DFT results

With PBEsol, we obtain for Sc3In2N5 (R-3m) (-1.6% biaxial strain in the (0001) plane) a volume of 11.5 Å³/atom.
Calculations on CuPt-ordered In2PAs (R3m) with PBEsol yield a volume of 26.6 Å³/atom.
Calculations on GeSiO4 (F-43m) with r2SCAN yield a volume of 18.7 Å³/atom.
With PET-OMAD-S (machine-learned potential), we obtain for C6Ta5Zr (P2/m) (-2% (001) biaxial strain) a volume of 11.0 Å³/atom.
With LDA, we obtain for HfO4Sn (P-3m1) (-1% (0001) biaxial strain) a volume of 12.8 Å³/atom.
With PBE, we obtain for As3Ga4N (Cmmm) (at a pressure of 12 GPa) a volume of 15.4 Å³/atom.
Calculations on C5MoSi2Ti2 (R3m) with PET-MAD-S 1.6 (machine-learned potential) yield a volume of 11.9 Å³/atom.
With PBEsol, we obtain for YCo3 (R-3m) (-1.6% biaxial strain in the (0001) plane) a volume of 13.5 Å³/atom. Experimentally, unstrained YCo3 (R-3m) has a volume of 14.77 Å³/atom (diffraction).
Calculations on ordered GdGa0.5Al0.5O3 (R3) with PBEsol yield a volume of 11.8 Å³/atom.
Calculations on ordered PbZr0.5Ti0.5O3 (P4mm) with PBEsol yield a volume of 13.5 Å³/atom.
With MACE-MPA-0 (machine-learned potential), we obtain for C5Hf2NbTi2 (R3m) (-0.75% (0001) biaxial strain) a volume of 11.3 Å³/atom.
With PBEsol, we obtain for VMn2 (P63/mmc) a volume of 11.4 Å³/atom.
With optB88-vdW, we obtain for FScSe3Zn2 (P-6m2) a volume of 18.1 Å³/atom.
With GFN1-xTB (tight binding), we obtain for NbPt2Se6 (P-3m1) a volume of 18.3 Å³/atom.
Calculations on magnetite (triiron tetraoxide) with PBE yield a volume of 10.6 Å³/atom. As measured, it has a volume of 10.57 Å³/atom (diffraction).
With r²SCAN+rVV10, we obtain for SbScSe2Te (R3m) a volume of 27.3 Å³/atom.
With MACE-MPA-0 (machine-learned potential), we obtain for La4Rh3 (I-43d) (+1.5% (110) biaxial strain) a volume of 26.4 Å³/atom. As measured, unstrained La4Rh3 (I-43d) has a volume of 25.70 Å³/atom (diffraction).
With rVV10, we obtain for SbBN2 (C2/m) (-1.2% biaxial strain in the (100) plane) a volume of 13.9 Å³/atom.
Calculations on Ba3P2TeZn (P4/mmm) with PBE yield a volume of 36.7 Å³/atom.
Calculations on HgBiO2 (P4mm) (at 8 GPa) with rVV10 yield a volume of 16.2 Å³/atom.
Calculations on CuNi (P-6m2) with PBE yield a volume of 11.3 Å³/atom.
Calculations on Hg3MgS6Zn2 (P3m1) with PBE yield a volume of 24.0 Å³/atom.
With Stillinger-Weber (force field), we obtain for ordered HgSe0.25Te0.5S0.25 (Pm) (Pm ordering, 62% unlike pairs) a volume of 29.9 Å³/atom.
Calculations on Hf2Rh (I4/mcm) (-1% biaxial strain in the (100) plane) with PBEsol yield a volume of 18.9 Å³/atom.